DFT results

At the DFT-r2SCAN level, B2 ruthenium monosilicide shows a ρph(300 K) along the best-conducting direction (r2SCAN, SOC-corrected where applicable) of 4.55 micro-ohm cm.
At the DFT-r2SCAN level, the (101) face of Fe5Pt (Cmmm) shows a WF of 3.97 eV.
At the DFT-r2SCAN level, the (011) face of sodium orthostannate (P-1) shows a surface formation energy of 0.52 J/m^2.
At the DFT-r2SCAN level, platinum digermanide (Fm-3m) shows an elastic shear modulus of 12 GPa and an E of 34 GPa.
According to LDA against the same mixture, NdMo6Te8 (R-3) (compare: mixture) has a formation energy with respect to competing phases (LDA) of 36 meV per atom.
At the DFT-r2SCAN level, the (110) face of BeZnSi2P4 (I-42m) (remark: may be polar) shows a surface formation energy of 1.20 J/m^2.
According to AMSET without the carriers' screening of phonons (r2SCAN's bands fitted to HSE06's, with spin-orbit coupling), OsSbTe (P21/c) has a POP share of the total electron scattering rate at 300 K (pure crystal) of 83 %, an AMSET peak σS² along the most favourable axis divided by σS² along the least favourable axis at equal n-type doping and 300 K of 2.0, a (S²σ)_max along the best-performing axis (n-type, T = 300 K, AMSET) of 8.5 μW/(cm K²), an n-type electrical conductivity from AMSET at a carrier density of 10¹⁹ cm⁻³ and T = 300 K of 28 S/cm and a μe (n = 10¹⁹ cm⁻³, 300 K, AMSET) of 17 cm2/V·s.
According to r2SCAN+rVV10, La4Nb3VO16 (P-4) has a B0 of 126 GPa.
At the DFT-r2SCAN level, the (010) face of MgZn2Te3 (Cc) shows a surface formation energy of 0.33 J/m^2.
At the DFT-r2SCAN level, GdIn3 (Pm-3m) shows a ΔEf of -0.53 eV per atom.
According to DFT-r2SCAN, YBi12O20 (I23) has a ΔEf of -1.41 eV per atom.
At the r2SCAN+D4 level, titanium(III) oxyfluoride (P4/mmm) (remark: the magnetic order is undecided) shows a total magnetic moment per atom of 0.00 μB per atom.
According to DFT-r2SCAN, Al2Hf5N3 (R-3m) has a volume per atom of 14.8 Å^3/atom.
According to DFT-r2SCAN, the (111) face of lithia (Fm-3m) has an E_vac − E_VBM of 4.11 eV.
According to DFT-r2SCAN, the (10-1) face of BaV3O8 (P21/m) has an E_vac − E_VBM of 5.79 eV.
According to DFT-r2SCAN, the (001) surface of ScCo2Si2 (I4/mmm) (no spin) has a WF of 3.26 eV.
At the DFT-HSE06 level, Sr3Ge2O7 (I4/mmm) shows a calculated minimum direct energy gap of 3.98 eV.
According to Meep, on r2SCAN, ScZrNi2Sn2 (R3m) has a WGP extinction ratio at 248 nm of 31.7 dB and a wire-grid polarizer transmittance at 248 nm of 49 %.
According to DFT-r2SCAN, AgCdAlTe3 (Cm) has a volume per atom of 32.3 Å^3/atom.
According to r2SCAN+rVV10, the (11-26) face of Ta6C3N (R3) has a surface formation energy of 3.24 J/m^2.
At the DFT-r2SCAN level, Hf6Sn2O (P4/mnc) shows a density of 12.65 g/cm3, a formation energy ΔEcp relative to the most competing phases of 153 meV per atom, a cohesive energy per atom of 6.03 eV per atom and a DOS at EF of 0.52 per eV per atom.
At the DFT-PBEsol level, GdGa (Cmcm) shows an average phonon-limited current spin polarization of 23 %, a phonon-limited current spin polarization P, maximized over direction of 49 %, an abs(mean current spin polarization), e–ph scattering only of 23 % and a ρel-ph (T = 300 K, lowest-resistivity direction) of 56.03 micro-ohm cm.
According to TASK, half-Heusler VCoGe has a calculated Eg^dir − Eg (TASK) of 0.78 eV.
At the DFT-r2SCAN level, NiCu7 (Fm-3m) shows a calculated Eg of 0.00 eV.
According to r2SCAN, at 300 K with vibrations, Sc2CdN (Pmmn) has a r2SCAN volume at 300 K including vibrational effects of 16.90 Å^3/atom.
At the DFT-HSE06 level, β-silver(I) molybdate shows a calculated minimum direct energy gap of 3.65 eV, a density of 6.03 g/cm3 and a formation energy ΔEcp relative to the most competing phases of -33 meV per atom. Experiment gives it an optical gap of 3.38 eV (the highest of five samples, the lowest being 3.30 eV, at an unstated temperature, by diffuse reflectance, on a powder) and a density of 6.18 g/cm³.
According to GW (G0W0 from r2SCAN), brownmillerite-type C2A has a calculated Eg of 6.40 eV.
According to DFT-HSE06, GeS (Cmcm) has a calculated Eg of 0.58 eV. Experimentally, GeS (orthorhombic) has a band gap of 1.6 eV (indirect).
According to DFT-HSE06, scandium orthoniobate (Cmmm) has a calculated Eg of 3.63 eV. Experimentally, ScNbO4 (monoclinic wolframite-type, P2/c) has a band gap of 4.8 eV (powder, UV-vis diffuse reflectance).
According to DFT-r2SCAN, stannite copper zinc tin selenide has a density of 5.63 g/cm3, a formation energy ΔEcp relative to the most competing phases of 9 meV per atom, a cohesive energy per atom of 3.30 eV per atom and a DOS at EF of 0.00 per eV per atom. Experiment gives it a density of 5.675 g/cm³ (stannite, 300 K, X-ray).
At the DFT-r2SCAN level, Tc2Ge (I4/mmm) shows a r2SCAN plasma frequency of 5.64 eV, a line resistivity at 8 nm linewidth and 300 K (square cross-section, r2SCAN) of 27.2 micro-ohm cm, an electrical resistivity due to phonon scattering at 77 K, calculated with Ziman's formula and the r2SCAN functional of 2.39 micro-ohm cm, an electron transport lifetime τtr at 300 K (Drude model, r2SCAN) of 8.3 fs, a temperature coefficient of resistivity (TCR) due to electron-phonon scattering at 300 K, calculated with r2SCAN of 0.372 % per K and a ρ_max/ρ_min over crystal directions in r2SCAN of 1.65.
At the DFT-r2SCAN level, Sc5Zn2Sb (I4/mcm) shows a total magnetic moment per atom of 0.00 μB per atom.